Calculated properties

DFT (PBEsol) gives potassium tin sulfide (K4SnS4) in P-43m a cell length a of 6.450 Å, a calculated density of 2.496 g/cc and a mean NN distance of 2.756 Å.

As measured, MnCoP (Pnma) has a = 5.96, b = 3.49, c = 6.717 Å (diffraction, on the paper's own axes). DFT (PBE) gives manganese cobalt phosphide (MnCoP) in Pnma (-1.5% isotropic strain within the (001) plane) a cell length a of 5.791 Å, a cell parameter along the b axis of 3.396 Å, a c lattice constant of 6.743 Å, a calculated density of 7.255 g/cc, a mean NN distance of 2.261 Å and a shortest center-to-vertex distance in the P coordination polyhedron of 2.187 Å.

DFT (PBE) gives tungsten molybdenum oxide (W2MoO9) in Cmmm a cell length a of 7.438 Å, a cell parameter along the b axis of 12.87 Å, a c lattice constant of 3.820 Å, a calculated density of 5.519 g/cc and a mean NN distance of 1.911 Å.

When MoNiBa2O6 (Fm-3m) at ambient pressure is measured, a = 8.041 Å (295 K, neutron powder diffraction). DFT (PBE) gives double perovskite MoNiBa2O6 in Fm-3m (P = 4.5 GPa) a cell length a of 8.018 Å, a calculated density of 6.768 g/cc, a mean NN distance of 2.128 Å and a mean bond length between the Ni site and its 6 nearest neighbours of 2.076 Å.

DFT (r2SCAN) predicts that lithium bismuth tungsten oxide (LiBiWO6) in Imma has a cell length a of 7.356 Å, a cell parameter along the b axis of 7.397 Å, a c lattice constant of 10.48 Å, a calculated density of 5.776 g/cc and a mean NN distance of 2.004 Å.

rev-vdW-DF2 gives MoTaTe4 in P-6m2 a cell length a of 3.606 Å, a c lattice constant of 13.89 Å, a calculated density of 8.357 g/cc, a mean NN distance of 2.768 Å, a shortest center-to-vertex distance in the Te coordination polyhedron of 2.744 Å and a longest Te–neighbour distance in the first coordination sphere of 2.792 Å.

Experiment gives TiS2 (P-3m1) at ambient pressure a density of 3.22 g/cm³ (293 K). DFT (PBE) predicts that cubic TiS2 in Fd-3m (P = 2 GPa) has a cell length a of 9.693 Å, a calculated density of 3.268 g/cc, a mean NN distance of 2.421 Å, a shortest center-to-vertex distance in the S coordination polyhedron of 2.421 Å, a longest S–neighbour distance in the first coordination sphere of 2.421 Å and a relative volume variation of -3.831 %.

Measurements on Ti2La2O7 (P21) find a density of 5.6 g/cm³. DFT (r2SCAN) gives orthorhombic Ti2La2O7 in Cmc2_1 a cell length a of 3.909 Å, a cell parameter along the b axis of 25.59 Å, a c lattice constant of 5.579 Å, a calculated density of 5.778 g/cc, a mean NN distance of 1.975 Å and a shortest center-to-vertex distance in the La coordination polyhedron of 2.421 Å.

Measurements on unstrained Ag3AsS3 (R3c) find a = 10.816, c = 8.695 Å (299 K, powder XRD). Measurements on unstrained Ag3AsS3 (proustite, R3c) find a density of 5.595 g/cm³ (299 K, X-ray density). DFT (r2SCAN) predicts that Ag3AsS3 in R3c (-3.6% biaxial strain in the (0001) plane) has a cell length a of 10.33 Å, a c lattice constant of 9.769 Å, a calculated density of 5.459 g/cc, a mean NN distance of 2.341 Å, a shortest center-to-vertex distance in the Ag coordination polyhedron of 2.425 Å and a longest Ag–neighbour distance in the first coordination sphere of 2.433 Å.

DFT (PBEsol) predicts that InAsO4 in P3_121 has a cell length a of 5.073 Å, a c lattice constant of 12.17 Å, a calculated density of 4.662 g/cc and a mean NN distance of 1.768 Å.

DFT (PBE) predicts that ordered Mg0.75Zn0.25O in P4/mmm (-1.2% uniaxial strain parallel to [001]) has a cell length a of 3.033 Å, a c lattice constant of 8.435 Å, a calculated density of 4.329 g/cc, a mean NN distance of 2.101 Å, a shortest center-to-vertex distance in the O coordination polyhedron of 2.083 Å and a longest O–neighbour distance in the first coordination sphere of 2.145 Å.

DFT (PBE) predicts that lead cadmium zinc selenide (Pb6CdZnSe8) in P2/m has a cell length a of 7.336 Å, a cell parameter along the b axis of 4.349 Å, a c lattice constant of 14.29 Å, a calculated density of 7.626 g/cc, a mean NN distance of 2.867 Å and a lattice parameter β (conventional cell) of 101.4 deg.